DFT results

| Formula | Symmetry | Case | Theory | Result | lab value |
|---|---|---|---|---|---|
| PdPtSi₂ | P4mm | - | DFT (r2SCAN) | lattice parameter along the a axis 3.407 Å; c lattice constant 4.950 Å; density 10.33 g/cm^3; mean nearest-neighbour distance 2.432 Å; minimum first-shell coordination distance d_min of Si 2.428 Å; maximum first-shell bond length around silicon 2.546 Å | - |
| Zn2SnSiAs4 | I-42m | - | DFT (r2SCAN) | lattice parameter along the a axis 5.703 Å; c lattice constant 11.43 Å; density 5.158 g/cm^3; mean nearest-neighbour distance 2.426 Å | - |
| monoclinic BaBiO3 | C2/m | - | DFT (r2SCAN) | lattice parameter along the a axis 10.65 Å; cell parameter along the b axis 6.156 Å; c lattice constant 6.214 Å; density 7.880 g/cm^3; mean nearest-neighbour distance 2.262 Å; lattice angle β of the conventional cell 125.3 degrees | a = 4.354 Å (perovskite, pseudo-cubic cell parameter of monoclinic crystal, powder x-ray diffraction, on the paper's own axes); BaBiO3 (orthorhombic): density 7.88 g/cm³ |
| In3Al2N4As | Imm2 | - | DFT (r2SCAN) | lattice parameter along the a axis 3.425 Å; cell parameter along the b axis 3.580 Å; c lattice constant 25.14 Å; density 5.704 g/cm^3; mean nearest-neighbour distance 2.077 Å; minimum first-shell coordination distance d_min of In 2.156 Å | - |
| BeCuGaSe₃ | Cc | +0.5% (001) biaxial strain | hybrid DFT (HSE06) | lattice parameter along the a axis 6.714 Å; cell parameter along the b axis 11.63 Å; c lattice constant 6.660 Å; density 5.138 g/cm^3; mean nearest-neighbour distance 2.286 Å; minimum first-shell coordination distance d_min of Be 2.201 Å | - |
| CuSbAs₂ | I4̄2d | -1.5% (001) biaxial strain | DFT (r2SCAN) | lattice parameter along the a axis 5.684 Å; c lattice constant 11.82 Å; density 5.831 g/cm^3; mean nearest-neighbour distance 2.430 Å; minimum first-shell coordination distance d_min of Sb 2.650 Å; maximum first-shell bond length around antimony 2.650 Å | - |
| PuPd₂Si₂ | I4/mmm | - | DFT-PBEsol | lattice parameter along the a axis 4.022 Å; c lattice constant 10.25 Å; density 10.28 g/cm^3; mean nearest-neighbour distance 2.526 Å; minimum first-shell coordination distance d_min of Si 2.329 Å; maximum first-shell bond length around silicon 2.449 Å | - |
| InAl3N3Sb | Cm | - | DFT (r2SCAN) | lattice parameter along the a axis 12.73 Å; cell parameter along the b axis 3.091 Å; c lattice constant 8.820 Å; density 4.616 g/cm^3; mean nearest-neighbour distance 2.017 Å; lattice angle β of the conventional cell 131.8 degrees | - |
| Y₄CGa₂ | I4/mmm | - | DFT (r2SCAN) | lattice parameter along the a axis 4.885 Å; c lattice constant 14.13 Å; density 4.995 g/cm^3; mean nearest-neighbour distance 2.568 Å | - |
| Al₄N₂PAs | R3m | +2.4% (112̄0) biaxial strain | DFT (r2SCAN) | lattice parameter along the a axis 3.537 Å; c lattice constant 36.05 Å; density 3.145 g/cm^3; mean nearest-neighbour distance 2.050 Å; minimum first-shell coordination distance d_min of N 1.909 Å; maximum first-shell bond length around nitrogen 2.168 Å | - |
| Nb11Ru | Immm | +3% uniaxial strain along [010] | DFT (r2SCAN) | lattice parameter along the a axis 4.618 Å; cell parameter along the b axis 6.752 Å; c lattice constant 13.64 Å; density 8.771 g/cm^3; mean nearest-neighbour distance 2.803 Å; minimum first-shell coordination distance d_min of Nb 2.783 Å | - |
| Mn5Si3 | P63/mcm | -1% biaxial strain in the (0001) plane | DFT (r2SCAN) | lattice parameter along the a axis 6.611 Å; c lattice constant 4.557 Å; density 6.912 g/cm^3; mean nearest-neighbour distance 2.275 Å; minimum first-shell coordination distance d_min of Mn 2.274 Å; maximum first-shell bond length around manganese 2.818 Å | unstrained Mn5Si3 (hexagonal D8_8, P63/mcm): a = 6.91, c = 4.81 Å (300 K); unstrained Mn5Si3 (hexagonal, P63/mcm): density 6.01 g/cm³ |
| 4H-Ge | P63/mmc | +2% uniaxial strain along [0001] | DFT (r2SCAN) | lattice parameter along the a axis 3.994 Å; c lattice constant 13.41 Å; density 5.208 g/cm^3; mean nearest-neighbour distance 2.460 Å; minimum first-shell coordination distance d_min of Ge 2.460 Å; maximum first-shell bond length around germanium 2.507 Å | unstrained Ge (4-layer polytype, P63/mmc): a = 3.99, c = 13.107 Å (powder X-ray diffraction refinement); unstrained Ge (fcc, Fd-3m): density 5.32 g/cm³ (293 K) |
| Ge3Si | C2/m | +1% uniaxial strain along [100] | DFT (r2SCAN) | lattice parameter along the a axis 26.25 Å; cell parameter along the b axis 3.966 Å; c lattice constant 6.860 Å; density 4.593 g/cm^3; mean nearest-neighbour distance 2.416 Å; minimum first-shell coordination distance d_min of Si 2.376 Å | - |
| UNi5 | F-43m | - | DFT (r2SCAN) | lattice parameter along the a axis 6.696 Å; density 11.76 g/cm^3; mean nearest-neighbour distance 2.492 Å; minimum first-shell coordination distance d_min of U 2.778 Å; maximum first-shell bond length around uranium 2.899 Å | a = 6.78 Å (UNi5 type (AuBe5 type), cubic, X-ray diffraction), density 11.3 g/cm³ |
| Ba₂TlPCl₂ | P6̄m2 | +3% (0001) biaxial strain | DFT (r2SCAN) | lattice parameter along the a axis 4.633 Å; c lattice constant 11.71 Å; density 4.430 g/cm^3; mean nearest-neighbour distance 3.260 Å; minimum first-shell coordination distance d_min of Ba 3.214 Å; perpendicular strain ε⊥ along the (0001) normal -1.841 % | - |
| indium oxide | C2/m | 4 GPa | DFT (r2SCAN) | lattice parameter along the a axis 13.57 Å; cell parameter along the b axis 3.288 Å; c lattice constant 8.261 Å; density 7.649 g/cm^3; mean nearest-neighbour distance 2.127 Å; minimum first-shell coordination distance d_min of In 2.069 Å | In2O3 (cubic, Ia-3) at ambient pressure: density 7.18 g/cm³ (298 K) |
| Cr₃Se₄ | P1̄ | - | DFT-PBEsol | lattice parameter along the a axis 3.481 Å; cell parameter along the b axis 6.257 Å; c lattice constant 6.652 Å; density 6.303 g/cm^3; mean nearest-neighbour distance 2.466 Å; minimum first-shell coordination distance d_min of Cr 2.437 Å | Cr3Se4 (monoclinic, NiAs-related, C2/m): density 5.818 g/cm³ (X-ray density, X-ray diffraction) |
| Zr₄WGe₃ | I4/mcm | - | DFT (r2SCAN) | lattice parameter along the a axis 10.54 Å; c lattice constant 5.313 Å; density 8.626 g/cm^3; mean nearest-neighbour distance 2.732 Å | - |
| Mg₂AsP₇ | P1 | ε_[001] = -3%, uniaxial | hybrid DFT (HSE06) | lattice parameter along the a axis 5.172 Å; cell parameter along the b axis 5.233 Å; c lattice constant 7.360 Å; density 2.870 g/cm^3; mean nearest-neighbour distance 2.265 Å; minimum first-shell coordination distance d_min of Mg 2.582 Å | - |
| Pt₃ZrTeSe₇ | P3m1 | ε_[112̄0] = +3%, uniaxial | r²SCAN+D3(BJ) | lattice parameter along the a axis 3.785 Å; c lattice constant 21.68 Å; density 8.230 g/cm^3; mean nearest-neighbour distance 2.572 Å; minimum first-shell coordination distance d_min of Se 2.513 Å; maximum first-shell bond length around selenium 2.711 Å | - |
| Ga5AlP2Sb4 | C2 | -1.6% biaxial strain in the (001) plane | DFT (r2SCAN) | lattice parameter along the a axis 17.35 Å; cell parameter along the b axis 5.826 Å; c lattice constant 5.986 Å; density 5.076 g/cm^3; mean nearest-neighbour distance 2.459 Å; minimum first-shell coordination distance d_min of P 2.377 Å | - |
| C₂₄H₂₀Si | P4̄2₁c | +1% (110) biaxial strain | HSE06+D3 | lattice parameter along the a axis 11.38 Å; c lattice constant 6.843 Å; density 1.260 g/cm^3; mean nearest-neighbour distance 1.129 Å; minimum first-shell coordination distance d_min of H 1.082 Å; maximum first-shell bond length around hydrogen 1.085 Å | unstrained C24H20Si (P-421c): a = 11.448, c = 7.064 Å (293 K, diffraction) |
| C₄H₇I₂NTe₂ | Cc | ε_[001] = +1.2%, uniaxial | hybrid DFT (HSE06) | lattice parameter along the a axis 18.76 Å; cell parameter along the b axis 6.418 Å; c lattice constant 13.75 Å; density 3.129 g/cm^3; mean nearest-neighbour distance 1.481 Å; minimum first-shell coordination distance d_min of I 2.775 Å | - |